| compound | symmetry | theory | remark | bulk modulus [GPa] | experimental value |
|---|---|---|---|---|---|
| perovskite RbMnF3 | Pm-3m | PBE | not the ground state | 61 | bulk modulus = 67 GPa (from the measured elastic constants of Rousseau et al. 1974) |
| Fe2CoAl | P4/mmm | MACE-MPA-0 (machine-learned potential) | doubtful: it relaxed to a cell whose proportions differ from the given one's by over 8% | 149 | - |
| Pb2ZnReO6 | Fm-3m | SevenNet-l3i5 (machine-learned potential) | - | 130 | - |
| SnSiO4 | Cmmm | MACE-MPA-0 (machine-learned potential) | - | 227 | - |
| zinc-blende CdSe | F-43m | SevenNet-l3i5 (machine-learned potential) | - | 45 | CdSe (P63mc): bulk modulus = 53 GPa |
| Cu2InAlO4 | P-3m1 | MACE-MPA-0 (machine-learned potential) | - | 130 | - |
| Ag2CuSn | Pmm2 | PET-OMAD-S (machine-learned potential) | - | 102 | - |
| PaN | Fm-3m | MACE-MPA-0 (machine-learned potential) | - | 216 | - |
| YNiPdAl3 | P6_3/mmc | PET-OMat-S (machine-learned potential) | - | 111 | - |
| ordered SnS0.5Se0.5 | R-3m | PET-OMat-S (machine-learned potential) | - | 51 | - |
| Pb4CdSe5 | I4/mmm | GFN1-xTB (tight binding) | - | 75 | - |
| NaInF4 | R-3m | LDA | - | 77 | - |
| NbMo3S4Se4 | P3m1 | GFN1-xTB (tight binding) | - | 51 | - |
| Cu2SnBi | P-6m2 | MACE-MPA-0 (machine-learned potential) | - | 65 | - |
| B2 RuTi | Pm-3m | RPBE | - | 205 | - |
| BaSrRu2O6 | P4/mmm | MACE-MPA-0 (machine-learned potential) | - | 165 | - |